rev-vdW-DF2 gives hexagonal boron nitride (+2% strain applied along the [11-20] axis) an average volume per atom of 9 A^3/atom. When unstrained BN (P63/mmc) is measured, the volume is 9.04 Å³/atom (diffraction). PET-OMat-S (machine-learned potential) predicts that Sn<sub>3</sub>Ge<sub>2</sub>Pb (P3m1, No. 156) has an average volume per atom of 34 A^3/atom. MACE-MPA-0 (machine-learned potential) predicts that ScCu<sub>2</sub>InO<sub>4</sub> (P-3m1, No. 164) has an average volume per atom of 14 A^3/atom. DFT (PBE) gives Sb2TiAlO6 (No. 25) an average volume per atom of 13 A^3/atom.